* BaZnPF in P4/nmm: LAK atomic volume 20.9 Å³ per atom [experiment: volume = 20.42 Å³/atom (293 K, diffraction)]
* B2 ScAl: DFT (PBEsol) atomic volume 18.7 Å³ per atom
* anti-Ruddlesden–Popper Ca<sub>4</sub>As<sub>2</sub>O: DFT (PBE) atomic volume 23.1 Å³ per atom
* Fe<sub>2</sub>Co<sub>2</sub>PtNi in Amm2, orthorhombic, (001) biaxial strain, ε = -2%: DFT (PBE) atomic volume 12.1 Å³ per atom
* BaCaTi<sub>2</sub>O<sub>6</sub> in P4/mmm, tetragonal: DFT (PBEsol) atomic volume 11.9 Å³ per atom
* NaCl-type SnS: PET-OMAD-S (machine-learned potential) atomic volume 23.6 Å³ per atom [experiment: volume = 24.39 Å³/atom (diffraction)]
* NaTaSO2 in P4/mmm, +2% biaxial strain in the (110) plane: r2SCAN meta-GGA atomic volume 15.7 Å³ per atom
* FePt<sub>3</sub> in P4/mmm, tetragonal: CHGNet 0.3.0 (machine-learned potential) atomic volume 14.7 Å³ per atom [experiment: FePt3 (Pm-3m): volume = 14.42 Å³/atom (diffraction)]